First-principles data

LiCrRu₂ in Fm3̄m
functional: MACE-MPA-0 (machine-learned potential)
atomic volume: 12.3 A^3/atom

Ge2NF in Pmn21
functional: DFT (LDA)
atomic volume: 13.6 A^3/atom

Zn4SSe3 in Pmm2
functional: rev-vdW-DF2
atomic volume: 20.7 A^3/atom

Zr2WPtSi4 in Pm
functional: DFT-PBE
atomic volume: 16.6 A^3/atom

SnC₇ in P4̄3m
functional: GFN1-xTB (tight binding)
atomic volume: 7.5 A^3/atom

PbTe in P6₃/mmc
functional: DFT-r2SCAN
atomic volume: 35.2 A^3/atom
expt.: PbTe (Fm-3m): volume = 33.36 Å³/atom (120 K, diffraction)

Pb₂BiTaO₆ in I4/m
functional: DFT (LDA)
atomic volume: 14.4 A^3/atom

Zr₂Pb₄C₃Ge₃ in P3m1
functional: PET-MAD-S 1.6 (machine-learned potential)
remark: doubtful: it relaxed to a cell whose proportions differ from the given one's by over 8%
atomic volume: 23.2 A^3/atom